Q: What does HISS+SOC give for Ba<sub>2</sub>AuP (space group Fm-3m) (ε<sub>biax</sub> = +1.5% in the (111) plane)?
A: The calculated bandgap is 1.07 eV.

Task: estimate the r2SCAN result for Sc<sub>2</sub>InGaN<sub>4</sub> (space group R3m).
Answer: calculated bandgap 1.42 eV

Task: estimate the HSE06 result for Zr<sub>6</sub>WPt (space group I4/mmm) (at 3 GPa).
Answer: calculated bandgap 0.00 eV

Task: estimate the HSE06 result for Mo<sub>2</sub>GaC MAX phase (space group P6<sub>3</sub>/mmc) (ε<sub>biax</sub> = +1% in the (0001) plane).
Answer: calculated bandgap 0.00 eV
Measurements on unstrained Mo2GaC (MAX phase, P63/mmc) find a band gap of 0 eV (a metal, no gap).

Task: estimate the HSE12s result for SrGa<sub>4</sub> (space group Fmmm).
Answer: calculated bandgap 0.00 eV

Task: estimate the HSE06 result for SnSi<sub>3</sub>Ge<sub>6</sub> (space group Cm).
Answer: calculated bandgap 0.83 eV

Q: What does HSE06 give for Be<sub>4</sub>Zn<sub>4</sub>S<sub>5</sub>Se<sub>3</sub> (space group R3m)?
A: The calculated bandgap is 3.26 eV.

Task: estimate the LDA result for CaSnWO6 (space group P312).
Answer: calculated bandgap 2.39 eV

Task: estimate the RS-DDH result for KHg<sub>2</sub>AlS<sub>4</sub> (space group I222) (at 0.5 GPa).
Answer: calculated bandgap 2.89 eV

Task: estimate the HSE06 result for Au<sub>2</sub>InGaSe<sub>2</sub>Te<sub>2</sub> (space group C2).
Answer: calculated bandgap 0.56 eV

Task: estimate the HSE06 result for fluorite-type SrCl<sub>2</sub>.
Answer: calculated bandgap 6.47 eV
In experiments on it, the band gap is 7.5 eV (Cl K and L2).

Task: estimate the r2SCAN result for Te (space group R-3) (at 1 GPa).
Answer: calculated bandgap 0.62 eV
In experiments on Te (P3121) at ambient pressure, the band gap is 0.33 eV.

Q: What does rSCAN give for CuAu-ordered CuAlS<sub>2</sub>?
A: The calculated bandgap is 1.95 eV.
Experiment gives CuAlS2 (I-42d) a band gap of 3.5 eV (optical absorption and thermoreflectance).

Q: What does r2SCAN+D3(BJ) give for CaAgAs (space group F-43m)?
A: The calculated bandgap is 0.17 eV.

Task: estimate the PBEsol result for Ca2As2O7 (space group P-1) (remark: doubtful: two programs disagree under PBEsol).
Answer: calculated bandgap 3.47 eV

Q: What does r2SCANh give for InBAl3Sb5 (space group Imm2)?
A: The calculated bandgap is 0.63 eV.